Simulation summary

1. tetragonal Co2Pd (I4/mcm): PET-OMat-S (machine-learned potential) volume 13.7 Å³ per atom
2. cubic MgGa3 (Pm-3m): PBEsol volume 17.7 Å³ per atom
3. NiAs-type chromium monotelluride: PBEsol volume 20.9 Å³ per atom [experiment: volume = 21.31 Å³/atom (diffraction)]
4. ordered GaSe0.5S0.5, 2D slab, in-plane εxx = εyy = +4.5%: PBEsol (remark: doubtful) ionization potential 5.76 eV
5. trigonal ordered Sc0.25Al0.75N (P3m1): PBE volume 11.6 Å³ per atom
6. magnesium titanate perovskite (Pnma): PBEsol volume 9.8 Å³ per atom [experiment: MgTiO3 (R-3): volume = 10.25 Å³/atom (diffraction)]
7. rhombohedral B2NP (R3m): MS2 calculated band gap 0.78 eV
8. orthorhombic WReO6 (Pmma), uniaxial ε_[100] = +3%, ε⊥ = 0: PET-OMAD-S (machine-learned potential) energy relative to the unstrained cell 14.56 meV/atom, uniaxial stress, positive in tension 11.28 GPa
9. GeS, sheet: PBE ionization potential 5.07 eV
10. hexagonal WMo3Se2Te6 (P-6m2), strained +3.38% in shear between [11-20] and [1-100]: PBE0@PBE calculated band gap 1.43 eV
11. monoclinic ordered Hf0.25Ti0.75Si (Pm), ε_[010] = +3%, uniaxial: PBE density of states within about 0.2 eV of the Fermi level 0.298 states/eV per atom, energy relative to the unstrained cell 8.153 meV/atom, uniaxial stress, positive in tension 5.765 GPa
12. MnFeCoGe (F-43m): optB88-vdW net moment 1.00 μB per atom [experiment: saturation moment per atom = 0.95 μB (quaternary Heusler, Y type, quoted from earlier experiment)]
13. Ti2CuAl (P4/mmm): PET-OMAD-S (machine-learned potential) (remark: without LO-TO splitting) top optical phonon 306 cm⁻¹
14. trigonal PbSi5C3Ge3 (P3m1), P = 16 GPa: r2SCAN calculated band gap 0.00 eV
15. GaBNAs (P3m1), on the lattice of GaBNP: PBEsol (remark: without LO-TO splitting) top optical phonon 957 cm⁻¹
16. In2AlAs3 (I-4m2): r2SCAN hole mass (harmonic mean over directions) 0.126 m_e
17. trigonal W2MoO9 (P-3m1): BLYP volume 14.4 Å³ per atom
18. cubic Fe2CoNi (Fm-3m), P = 12 GPa: revPBE density of states within about 0.2 eV of the Fermi level 1.429 states/eV per atom, mean Fermi velocity 2.027 10⁵ m/s, spin polarisation near the Fermi level -80.03 %, largest spin moment on one atom 2.671 μB
19. cubic NaBa4V3O12 (Im-3m): PBE+U volume 13.3 Å³ per atom
20. face-centered cubic gold: RPBE volume 18.8 Å³ per atom [experiment: volume = 16.88 Å³/atom (293 K, diffraction)]
21. BaCaTi2O6 (P4/mmm), on the lattice of BaSrTi2O6: PBEsol+U calculated smallest direct gap 2.579 eV
22. tetragonal ordered Sn0.5Ge0.5S (P4/mmm): PBE energy of formation -0.29 eV per atom
23. hexagonal GaBN2 (P-62m), P = 1 GPa: r2SCAN+rVV10 calculated smallest direct gap 2.725 eV
24. tetragonal BST50 (BaSrTi2O6) (I4mm), -2.4% biaxial strain parallel to (001): PBE (remark: doubtful) hole mass (harmonic mean over directions) 1.267 m_e